Computed values

compound; symmetry; theory; remark; result; lab value
CrVO₄ (chromium vanadate); Pmn2₁; r2SCAN+U; -; "largest atom-resolved magnetic moment 2.35 μ_B; μ_0M_s 0.59 T; FM stabilisation energy against the most favourable competing order 6 meV per magnetic atom"; CrVO4 (Cmcm): ordered moment 2.1 μB (powder, for Cr, 4.2 K, low-resolution neutron diffraction)
IrMoO₅; Cc; r2SCAN+rVV10; the magnetic order is undecided; "largest atom-resolved magnetic moment 0.08 μ_B; μ_0M_s 0.01 T; magnitude of the spin polarization at the Fermi level 2 %; FM stabilisation energy against the most favourable competing order 0.0 meV per magnetic atom"; -
Nb₂O₇Rh; P1; r2SCAN+rVV10; -; "largest atom-resolved magnetic moment 0.41 μ_B; μ_0M_s 0.00 T; FM stabilisation energy against the most favourable competing order -18 meV per magnetic atom"; -
Fe₂ScSi₂Y; P4/nmm; DFT-r2SCAN; -; "largest atom-resolved magnetic moment 2.62 μ_B; μ_0M_s 0.00 T; magnitude of the spin polarization at the Fermi level 0.00 %; FM stabilisation energy against the most favourable competing order -7 meV per magnetic atom"; -
NbVS3; P-3; r2SCAN+rVV10; -; "largest atom-resolved magnetic moment 1.77 μ_B; μ_0M_s 0.00 T; magnitude of the spin polarization at the Fermi level 0.00 %; FM stabilisation energy against the most favourable competing order -50 meV per magnetic atom"; -
LaO₄Os; Cmc2₁; DFT-HSE06; -; "largest atom-resolved magnetic moment 1.24 μ_B; μ_0M_s 0.00 T; FM stabilisation energy against the most favourable competing order -235 meV per magnetic atom"; -
BaFe₂O₄ (barium monoferrite); R3̄m; r2SCAN+U; -; "largest atom-resolved magnetic moment 3.97 μ_B; μ_0M_s 0.27 T; FM stabilisation energy against the most favourable competing order -251 meV per magnetic atom"; BaFe2O4 (gamma, stuffed tridymite, orthorhombic Cmc2_1, Cmc21): ordered moment 3.74 μB (for Fe, 300 K, neutron powder diffraction)
AsB₂Cr₅; I4/mcm; DFT-r2SCAN; -; "largest atom-resolved magnetic moment 1.83 μ_B; μ_0M_s 0.00 T; magnitude of the spin polarization at the Fermi level 0.00 %"; -
Mn2O3; Pbcn; r2SCAN+U; -; "largest atom-resolved magnetic moment 3.30 μ_B; μ_0M_s 0.00 T; FM stabilisation energy against the most favourable competing order -11 meV per magnetic atom"; Mn2O3 (Pbca): ordered moment 3.3 μB (for Mn, 2 K, neutron powder diffraction)
CaFeAs2; P21/m; DFT-PBEsol; -; "largest atom-resolved magnetic moment 1.22 μ_B; μ_0M_s 0.00 T; magnitude of the spin polarization at the Fermi level 0.00 %; FM stabilisation energy against the most favourable competing order -19 meV per magnetic atom"; -
Cd₃CuO₁₄Os₄; C2; r2SCAN+U; -; "largest atom-resolved magnetic moment 1.11 μ_B; μ_0M_s 0.00 T"; -
HfMnMo₂; P1; DFT-r2SCAN; -; "largest atom-resolved magnetic moment 3.71 μ_B; μ_0M_s 0.06 T; magnitude of the spin polarization at the Fermi level 4 %"; -
Fe3ScIr2O9; P63/mcm; DFT-r2SCAN; -; "largest atom-resolved magnetic moment 3.57 μ_B; μ_0M_s 0.00 T; FM stabilisation energy against the most favourable competing order -294 meV per magnetic atom"; -
Co₃S₅Ti; C2/m; r2SCAN+rVV10; -; "largest atom-resolved magnetic moment 1.96 μ_B; μ_0M_s 0.00 T; magnitude of the spin polarization at the Fermi level 0.00 %"; -
Cr₂Ga₃Si; P4mm; DFT-r2SCAN; -; "largest atom-resolved magnetic moment 3.42 μ_B; μ_0M_s 0.00 T; magnitude of the spin polarization at the Fermi level 0.00 %; FM stabilisation energy against the most favourable competing order -218 meV per magnetic atom"; -
Mn7OF18; P-1; r2SCAN+U+rVV10; -; "largest atom-resolved magnetic moment 4.16 μ_B; μ_0M_s 0.00 T"; -
CuOSr; P4/nmm; DFT-r2SCAN; the magnetic order is undecided; "largest atom-resolved magnetic moment 0.05 μ_B; μ_0M_s 0.06 T; magnitude of the spin polarization at the Fermi level 10 %"; -
Co4NiIr5; P2/m; DFT-r2SCAN; -; "largest atom-resolved magnetic moment 2.07 μ_B; μ_0M_s 0.92 T; magnitude of the spin polarization at the Fermi level 17 %; FM stabilisation energy against the most favourable competing order 12.3 meV per magnetic atom"; -
Ni₂O₄Zr; P1; r2SCAN+U; -; "largest atom-resolved magnetic moment 1.67 μ_B; μ_0M_s 0.06 T; FM stabilisation energy against the most favourable competing order -88 meV per magnetic atom"; -
InTe₃V; C2/m; r2SCAN+rVV10; -; "largest atom-resolved magnetic moment 2.28 μ_B; μ_0M_s 0.00 T; magnitude of the spin polarization at the Fermi level 0.00 %; FM stabilisation energy against the most favourable competing order -10 meV per magnetic atom"; -
CuNi2PtO5; C2/m; r2SCAN+U; the magnetic order is undecided; "largest atom-resolved magnetic moment 1.67 μ_B; μ_0M_s 0.00 T; magnitude of the spin polarization at the Fermi level 35 %"; -
Cu₂NiO₃; Pmmn; r2SCAN+U; -; "largest atom-resolved magnetic moment 1.65 μ_B; μ_0M_s 0.00 T; FM stabilisation energy against the most favourable competing order -107 meV per magnetic atom"; -
LaMgNiN2; Pmmn; DFT-r2SCAN; the magnetic order is undecided; "largest atom-resolved magnetic moment 0.74 μ_B; μ_0M_s 0.15 T; magnitude of the spin polarization at the Fermi level 99 %; FM stabilisation energy against the most favourable competing order 1 meV per magnetic atom"; -
Bi₂Cd₂Ga₂In₂Mn₃Te₈; Pmm2; r2SCAN+rVV10; the magnetic order is undecided; "largest atom-resolved magnetic moment 4.36 μ_B; μ_0M_s 0.00 T; FM stabilisation energy against the most favourable competing order -73 meV per magnetic atom"; -